DFT results

Task: estimate the spline MEAM (force field) result for Ti (space group P6/mmm).
Answer: bulk modulus 111 GPa
As measured, it has a bulk modulus of 107 GPa (equation of state from high pressure-temperature diffraction).

Task: estimate the PET-OMat-S (machine-learned potential) result for titanium zirconium nitride (TiZrN₂) (space group No. 123).
Answer: bulk modulus 255 GPa

Task: estimate the rev-vdW-DF2 result for tetragonal PbTiO3 (space group P4mm).
Answer: bulk modulus 81 GPa
In the lab, it shows a bulk modulus of 82.4 GPa (tetragonal perovskite, powder, 298 K, Birch-Murnaghan fit, K0' fixed at 4, diamond-anvil X-ray diffraction).

Task: estimate the PET-OMat-S (machine-learned potential) result for VNCl (space group No. 65).
Answer: bulk modulus 119 GPa

Task: estimate the MACE-MPA-0 (machine-learned potential) result for cesium tantalum niobium oxide (Cs₂TaNbO₆) (space group No. 123).
Answer: bulk modulus 166 GPa

Q: What does DFT-PBE give for barium magnesium telluride (BaMgTe₄) (space group No. 14)?
A: The bulk modulus is 28 GPa.

Task: estimate the SevenNet-l3i5 (machine-learned potential) result for TiPdSi2 (space group Pmc21) (remark: doubtful: it relaxed to a cell whose proportions differ from the given one's by over 8%).
Answer: bulk modulus 108 GPa

Task: estimate the DFT-PBE result for L12 PdPt₃.
Answer: bulk modulus 231 GPa

Q: What does DFT-PBEsol give for vanadium carbide (V₂C) (space group No. 164)?
A: The bulk modulus is 236 GPa.

Q: What does DFT (LDA) give for Te-I?
A: The bulk modulus is 41 GPa.
As measured, Te (P3121) has a bulk modulus of 19 GPa.

Q: What does SevenNet-l3i5 (machine-learned potential) give for BAlAsSb (space group No. 160)?
A: The bulk modulus is 67 GPa.

Task: estimate the PET-OMAD-S (machine-learned potential) result for niobium vanadium silicide (NbV₄Si₃) (space group No. 140).
Answer: bulk modulus 185 GPa

Task: estimate the SevenNet-l3i5 (machine-learned potential) result for Cu₂Co₃Ni₃ intermetallic (space group No. 115).
Answer: bulk modulus 204 GPa

Task: estimate the SevenNet-l3i5 (machine-learned potential) result for NiVAsO6 (space group Cc).
Answer: bulk modulus 57 GPa

Q: What does PET-OMat-S (machine-learned potential) give for magnesium mercury zinc sulfide (Mg₂HgZnS₄) (space group No. 8)?
A: The bulk modulus is 56 GPa.

Q: What does MEAM (force field) give for Fe₇Co intermetallic (space group No. 10)?
A: The bulk modulus is 183 GPa.